WC run on tetragonal W2FeB2 [P4/mbm] finished: density of states within about 0.2 eV of the Fermi level = 0.488 states/eV per atom, spin polarisation near the Fermi level = -42.31 %, largest spin moment on one atom = 1.514 μB
rigid-ion Morse (force field) run on tetragonal CaTiO3 [I4/mcm], +0.75% uniaxial strain along [110] finished: lowest optical phonon at the zone centre (negative if imaginary) = -96.93 cm⁻¹
HSE06+D3 run on C4H10Se [P1], +1.5% biaxial strain in the (010) plane finished: volume = 10 Å³ per atom
DFT (r2SCAN) run on tetragonal Fe3Ni [P4/mmm] (remark: doubtful) finished: mean Fermi velocity = 3.390 10⁵ m/s
DFT (r2SCAN) run on trigonal GaAl2Bi3 [P3m1] finished: volume = 32 Å³ per atom
Stillinger-Weber (force field) run on orthorhombic Cd4SeTeS2 [Amm2], -1.6% biaxial strain in the (100) plane finished: volume = 27 Å³ per atom
DFT (r2SCAN) run on trigonal GaAlNSb [P3m1] (remark: doubtful) finished: mean Fermi velocity = 8.834 10⁵ m/s
MACE-MPA-0 (machine-learned potential) run on monoclinic MgCdSn4O6 [Pm] finished: volume = 19 Å³ per atom
TM run on Pd4CuAgSn2 [P4/nmm], at 4 GPa finished: density of states within about 0.4 eV of the Fermi level = 0.393 states/eV per atom
DFT-LDA run on α-nitrogen (N), -3.6% uniaxial strain along [110], other dimensions held finished: computed smallest direct gap = 6.981 eV; vs measured: N2 (Pa-3): optical gap 8.5 eV (film, 6 K, VUV absorption)
DFT (PBEsol) run on tetragonal LaFe4Al8 [I4/mmm], spins ferromagnetic finished: formation energy = -0.4 eV per atom
DFT (r2SCAN) run on NiAg2Cu2Ir2 [P1], P1 order with 68% unlike pairs finished: computed band gap = 0.0 eV
DFT (r2SCAN) run on tetragonal ScVSb [I4/mmm] finished: elastic constant C33 = 197.7 GPa, elastic constant C44 = 54.77 GPa, Poisson's ratio (Hill average) = 0.275, longitudinal speed of sound in a polycrystal = 5.470 km/s, transverse speed of sound in a polycrystal = 3.047 km/s, elastic Debye temperature = 375.6 K
DFT (r2SCAN) run on SrCaPd2Al4Si2 [C2] finished: shortest distance from Ca to its first shell of neighbours = 3.169 Å, longest distance from Ca to its first shell of neighbours = 3.583 Å
evGW0@PBEsol run on tetragonal Na2H4InO4Cl [P4/nmm] finished: computed smallest direct gap = 6.627 eV
HSE12 run on tetragonal W2SO5 [P4mm], +3.6% shear strain between [001] and [110] finished: computed smallest direct gap = 2.208 eV
TM run on cubic TaCo4Cu [F-43m] (remark: doubtful) finished: magnetic moment = 0.5 μB per atom
hybrid DFT (HSE06) run on Ti2MoTe6 [C2/m] (remark: doubtful: it includes the strain energy of another functional's geometry) finished: formation energy = -0.6 eV per atom
DFT (PBEsol) run on trigonal Ti2Co8NiGa [P3m1] finished: density = 8.396 g/cm³, mean distance to the nearest neighbour = 2.379 Å, lattice constant a = 4.607 Å, lattice constant c = 7.485 Å, mean distance from the Ti site to its 16 nearest neighbours = 2.743 Å
HSE06+D3 run on C7H8N4S [P21], -2% biaxial strain in the (001) plane finished: computed smallest direct gap = 3.851 eV
WC run on cubic Si3Bi4 [P-43m] finished: longitudinal speed of sound in a polycrystal = 3.057 km/s, transverse speed of sound in a polycrystal = 1.583 km/s, elastic Debye temperature = 167.8 K
SG4 run on Pb2Zn2SSe3 [R3m], on the lattice of Pb2Cd2SSe3 finished: computed band gap = 0.8 eV
DFT (r2SCAN) run on trigonal ZnIrF6 [P-31c] finished: shear modulus (Hill average) = 21.94 GPa, Young's modulus (Hill average) = 57.17 GPa, elastic constant C11 = 63.06 GPa, elastic constant C12 = 31.73 GPa, elastic constant C13 = 40.07 GPa, elastic constant C33 = 100.7 GPa
DFT (PBEsol) run on tetragonal TaO2 [I41/a], +4.5% shear strain between [110] and [001] finished: hole mass (harmonic mean over directions) = 1.704 m_e, energy relative to the unstrained cell = 6.908 meV/atom, shear stress = 4.219 GPa